Calculated properties

Calculations on a (001) slab of cesium beryllium fluoride CsBeF<sub>3</sub> [P2<sub>1</sub>2<sub>1</sub>2<sub>1</sub>] (film thickness 6.5 Å) with DFT-PBEsol yield a γ<sub>surf</sub> of 0.12 J m-2. Calculations on a (110) slab of tetragonal cerium dicarbide [I4/mmm] (film thickness 15.7 Å) with MS1 yield a workfunction of 2.40 eV. When CeC2 (I4/mmm) is measured, the work function is 2.49 eV. With DFT-PBEsol, we obtain for a (100) slab of indium gallium antimonide In<sub>3</sub>Ga<sub>2</sub>Sb<sub>5</sub> [I-4m2] (film thickness 4.5 Å) an ionization potential of 4.76 eV. Calculations on Al substituting for Ga in CoGaSn [F-43m] (1 in 8) with DFT-r2SCAN yield a density of states within about 0.4 eV of the Fermi energy of 0.679 states/eV per atom. Calculations on Ru incorporated on the Ir sublattice (next to 1 Au and 6 La) in La<sub>6</sub>Ir<sub>2</sub>CoAu intermetallic [R3] (substitution level 1/6) with SevenNet-l3i5 (machine-learned potential) yield a ΔE<sub>sub</sub> of 1.11 eV. Calculations on Si incorporated on the N sublattice in InGaNAs [Pmc2<sub>1</sub>] (substitution level 1/8) with DFT-r2SCAN yield a ΔE<sub>sub</sub> of 1.96 eV. Calculations on a freestanding sheet of iridium nickel selenide IrNiSe<sub>4</sub> [C2/m] (2 ML) with HSEsol yield a calculated bandgap energy of 0.00 eV. Calculations on a (110) slab of Sc<sub>4</sub>TiIn<sub>5</sub> intermetallic [P4/mmm] (film thickness 6.6 Å) with DFT-r2SCAN yield an average nearest-neighbour interatomic distance of 3.076 angstrom, a distance between the top and bottom atomic planes of the slab of 4.617 angstrom and a minimum interatomic distance of 2.908 angstrom. With PET-OMat-S (machine-learned potential), we obtain for Ca<sub>4</sub>As<sub>2</sub>BrI [R-3m] an atomic volume of 30.2 Å3/atom. With LAK, we obtain for Ag5Pd3Al [Imm2] a calculated bandgap energy of 0.00 eV. With SG4, we obtain for a (100) slab of strontium magnesium platinum germanide SrMg<sub>2</sub>PtGe [I4mm] (film thickness 4.4 Å) (remark: doubtful) a density of states within about 0.2 eV of the Fermi energy of 0.485 states/eV per atom. Calculations on a (110) slab of Co<sub>2</sub>PdNi<sub>2</sub> intermetallic [I4/mmm] (film thickness 7.2 Å) with HISS yield a total magnetic moment per atom of 1.22 μ_B/atom. With B1WC, we obtain for As substituting for S (site 2 of 2) in ScIn3S6 [R3] (1 in 18) a calculated widest band gap in the vicinity of the Fermi level of 1.036 eV, a calculated HOMO-LUMO gap of 1.036 eV, a net μ<sub>spin</sub> per cell of 1 μ_B and a maximum local spin moment of 0.318 μ_B. With MACE-MPA-0 (machine-learned potential), we obtain for CoNi4 [I4/m] a bulk modulus B<sub>0</sub> of 219 GPa. With WC, we obtain for a (11-20) slab of copper chromium disulfide (CuCrS<sub>2</sub>) [R3m] (film thickness 3.5 Å) a workfunction of 4.86 eV. With DFT-r2SCAN, we obtain for a neutral Nb vacancy (site 1 of 3) in Nb5Ge [Cmmm] (24-atom cell) a density of states within about 0.4 eV of the Fermi energy of 0.810 states/eV per atom. With DFT-HSE06, we obtain for Zn incorporated on the In sublattice in 3R-silver indium oxide (substitution level 1/7) a calculated HOMO-LUMO gap of 0.000 eV and a maximum local spin moment of 0.097 μ_B. Calculations on Co5PtAl8 [P2/m] with PET-OMat-S (machine-learned potential) (remark: doubtful) yield an alloy formation enthalpy from the R-3m parent compounds Pt<sub>3</sub>Al<sub>4</sub> and Co<sub>3</sub>Al<sub>4</sub> of 15.28 meV/atom. With HSE06+D3(BJ), we obtain for a neutral As-site vacancy (site 3 of 4) in As<sub>8</sub>Te<sub>3</sub> [C2/m] (33-atom supercell, Te-rich conditions) (remark: doubtful: it includes the strain energy of another functional's geometry) an energy of formation of 0.81 eV. Calculations on a (100) slab of Co<sub>2</sub>PtNi intermetallic [I4/mmm] (film thickness 7.2 Å) with MS1 yield a total magnetic moment per atom of 1.31 μ_B/atom. Calculations on a (010) slab of MoPt<sub>5</sub> intermetallic [Cmmm] (film thickness 17.7 Å) with mBEEF (remark: doubtful: it includes the strain energy of another functional's geometry) yield a γ<sub>surf</sub> of 1.70 J m-2. Calculations on a (110) slab of Pb<sub>2</sub>SSe [I4<sub>1</sub>/amd] (film thickness 10.6 Å) with HISS+SOC (remark: doubtful: the gap is so narrow that the bands may be crossed or inverted) yield a calculated smallest direct gap of 0.093 eV. Experiment gives bulk PbS0.5Se0.5 (alloy, Fm-3m) a band gap of 0.33 eV (300 K). Calculations on Ag incorporated on the Pd sublattice (next to 6 Cd and 3 Gd) in GdPdCd intermetallic [P31m] (substitution level 1/9) with MACE-MPA-0 (machine-learned potential) yield a ΔE<sub>sub</sub> of 0.98 eV. Calculations on CrAl<sub>2</sub> intermetallic [Cmcm] with PBEsol+DMFT yield a max. long-lived d moment (PM state) of 1.793 μ_B and a highest instantaneous on-site magnetic moment of the d electrons of 2.599 μ_B.